Calculated properties

## Na2Ti6O13 (C2/m)
HSEsol results
energy of formation: -3.1 eV/atom
experiment: formation enthalpy = -6320 kJ/mol (powder, 298.15 K, hydrofluoric acid solution calorimetry)

## Ni2B (I4/mcm)
r²SCAN-L results
energy of formation: -0.2 eV/atom
experiment: formation enthalpy = -63.8 kJ/mol (tetragonal, 298 K)

## LiInS2 (Pna21)
DFT (PBEsol) results
energy of formation: -0.9 eV/atom

## cubic perovskite BaIrO3
r²SCAN+rVV10 results
energy of formation: -1.8 eV/atom